Simulation summary

At the DFT-PBEsol level, Y3Ag4InO8 (space group R-3m) shows a K0 of 117 GPa.
At the MACE-MPA-0 (machine-learned potential) level, LiAgSe (space group Cmme) shows a GH of 8.07 GPa, a Young's modulus E in the Hill approximation of 22.34 GPa, a ν_VRH of 0.385, a polycrystalline longitudinal sound velocity of 3.015 km/s, a polycrystalline transverse sound velocity of 1.306 km/s and an elastic Debye temperature θD of 155.2 K.
According to PET-OMat-S (machine-learned potential), PbGe3Si2N8 (space group R-3m) has a K0 of 205 GPa.
At the DFT-PBEsol level, B8 BaO shows a static dielectric constant of 26. In experiments on BaO (rocksalt, Fm-3m), the static permittivity is 34.
According to PET-OMAD-S (machine-learned potential), Ga5P3As2 (space group Imm2) has a formation energy from the elements of -0.4 eV per atom.
According to hybrid DFT (HSE06), FeGeO3 (space group Pmma) has a magnetic moment of 0.8 Bohr magnetons per atom.
According to hybrid DFT (HSE06), MgCd2ZnO4 (space group Amm2) has a calculated min. direct gap of 1.908 eV.
At the DFT (LDA) level, LaClBrI (space group R3m) (remark: doubtful) shows a me* of 8.39 mₑ.
At the optB88-vdW level, Ga2SeI4 (space group I4/mmm) shows a me* of 0.37 mₑ.
At the DFT-PBEsol level, ZrPtSi (space group Pnma) shows a volume of 16 Å^3/atom. Measurements on it find a volume of 16.17 Å³/atom (295 K, diffraction).
According to DFT (r2SCAN), antiperovskite Mn4N (space group Pm-3m) (remark: without LO-TO splitting) has a highest optical phonon frequency at Γ of 568 cm^-1.
According to DFT-PBEsol, CuAsS (space group P-3m1) has a K0 of 82 GPa.
At the LAK level, BaRu (space group P63/mmc) shows a formation energy from the elements of 0.3 eV per atom.
According to mTASK, Mg2Cd3S5 (space group Imm2) (+2% biaxial strain in the (100) plane, other dimensions held) has a calculated min. direct gap of 3.570 eV.
According to LAK, HfPt6Ga (space group P4/mmm) (remark: doubtful: it includes the strain energy of another functional's geometry) has a formation energy from the elements of -0.8 eV per atom.
According to DFT (LDA), In4I2BrCl (space group Cm) (remark: doubtful: it includes the strain energy of another functional's geometry) has a formation energy from the elements of -0.7 eV per atom.